Computed values

r²SCAN run on Fe7Al (space group No. 139) finished: K0 = 170 GPa
r²SCAN run on Sc2MgO (space group No. 166), (10-14)-oriented surface finished: E_surf = 1.0 J m-2
r²SCAN run on Sr8Ga16S31 (space group No. 1), (001)-oriented surface finished: E_surf = 0.5 J m-2
HSE06 run on Zn2SiTe4 (space group No. 121) finished: calculated smallest direct band-gap energy Eg,dir = 2.30 eV, calculated band gap with SOC = 1.67 eV
r²SCAN run on Lu7Y8VO16(O2)8 (space group No. 8) finished: ΔEf = -3.1 eV per atom
r²SCAN run on TiNi2B4 (space group No. 71), (001)-oriented surface (remark: on (001), O next to Ni, H to B and Ni) finished: dissociative chemisorption energy of H2O with fragments on neighbouring sites at the r²SCAN level = 0.29 eV
r²SCAN run on NbMnP (space group No. 62) finished: mass per unit volume = 7.34 g/cc, energy relative to competing phases = -68 meV atom⁻¹, cohesive energy per atom = 5.21 eV per atom, Fermi-level density of states = 0.51 per eV per atom
G0W0 with spin-orbit coupling run on chalcopyrite MgSiAs2 (space group I-42d) finished: calculated energy band gap = 2.1 eV; vs measured: optical gap = 1.83 eV (at an unstated temperature)
r2SCAN+rVV10 run on VBr3 (space group R-3) finished: energy barrier for interlayer sliding = 1.13 meV/Å²
r2SCAN+rVV10 run on SrAg (space group No. 62) finished: K0 = 32 GPa
r2SCAN, against HSE06's band edges run on CdZnS2 (space group P-4m2), Li on Zn's site finished: depth of the donor charge transition level from the CBM = 2.28 eV, depth of the deepest CTL from the closest band edge = 0.26 eV, dopant acceptor level above the VBM = 0.26 eV
PBEsol run on Nd3B2N4 (space group No. 71) finished: ΔEf = -1.4 eV per atom